Simulation summary

1. hexagonal Mn3Ge, +1.6% isotropic strain within the (0001) plane: r2SCAN meta-GGA volume 14.5 Å^3/atom
2. Si4Ge3Sn (Cm), -1% biaxial strain in the (001) plane: HSEsol volume 22.7 Å^3/atom
3. LaRh2Zn3 (P6/mmm): sX-LDA calculated energy gap 0.00 eV
4. ordered Sn0.5Ge0.5P (I-42d): SCAN N(E) within ~0.2 eV of EF 0.214 states/eV per atom
5. Zr4LiZn3 (P4/mmm): r2SCAN meta-GGA N(E) within ~0.2 eV of EF 0.646 states/eV per atom
6. ThOsH6 (R-3m), pressure: 4 GPa: mBJ+SOC calculated energy gap 2.19 eV
7. In2AlGaTe4 (Cm): MS0 hole effective mass (harmonic mean over directions) 0.438 m₀
8. TiRuAl (P-62m): DFT (PBEsol) N(E) within ~0.2 eV of EF 0.910 states/eV per atom, modulus of rigidity (Hill average) 41.02 GPa, modulus of elasticity (Hill average) 114.2 GPa, C11 248.8 GPa, C12 186.9 GPa, C13 121.3 GPa
9. Cs3K3Br2ClI3 (Cm): r2SCAN meta-GGA E_form -1.98 eV atom⁻¹
10. Be2AuGaSe4 (I-42m): HSE06 hybrid DFT ρ_calc 6.055 g/cm³, mean nearest-neighbour distance 2.326 angstrom, a-axis length 5.476 angstrom, c-axis lattice parameter 10.99 angstrom, Au-site bond length averaged over the 4 nearest neighbours 2.558 angstrom
11. Cd7STe6 (R-3m): DFT-LDA volume 25.5 Å^3/atom
12. CaAg2InS4 (I-42m): DFT (PBEsol) volume 21.3 Å^3/atom
13. ordered Sn0.25Si0.375Ge0.375 (Pm): HSE06 hybrid DFT calculated minimum vertical band gap 0.620 eV
14. Cs2SrSn2S4 (C2/m): r2SCAN meta-GGA volume 32.6 Å^3/atom
15. Mg3GeC2N6 (C2/m): r2SCAN meta-GGA electron effective mass 0.67 m₀
16. Sc3Sn (P63/mmc): CHGNet 0.3.0 (machine-learned potential) volume 23.0 Å^3/atom
17. MnSeF (P3m1), strained +1.5% in shear between [11-20] and [1-100]: PBEsol+DMFT largest paramagnetic-state d-shell local moment at long times 4.512 Bohr magnetons, largest instantaneous d-shell moment m_inst 4.577 Bohr magnetons
18. Hf2GaN (P63/mmc): PET-OMAD-S (machine-learned potential) C44 106.2 GPa, Voigt-Reuss-Hill Poisson ratio ν_VRH 0.259, isotropic aggregate VP 4.707 km/s, polycrystalline transverse sound velocity 2.683 km/s, Debye temperature derived from elastic moduli 358.7 K
19. Li2SrBr4 (C2/m): DFT (PBEsol) bulk modulus B0 11 GPa
20. body-centered cubic vanadium, -0.75% axial strain in the [111] direction: PET-OMAD-S (machine-learned potential) volume 12.9 Å^3/atom [experiment: unstrained V (Im-3m): volume 13.82 Å³/atom (diffraction)]
21. rock-salt YN (Fm-3m), +2.4% shear strain between [001] and [110]: MACE-MPA-0 (machine-learned potential) lowest optical phonon frequency at Γ (imaginary shown as negative) 195.1 cm-1
22. SnSi5 (Imm2): PBE0-1/3 calculated minimum vertical band gap 2.210 eV
23. L12 TiIr3, +1% isotropic strain within the (001) plane: HSE06 hybrid DFT calculated energy gap 0.00 eV
24. Sc4Bi2AsTe (Cmmm): DFT (PBEsol) bulk modulus B0 72 GPa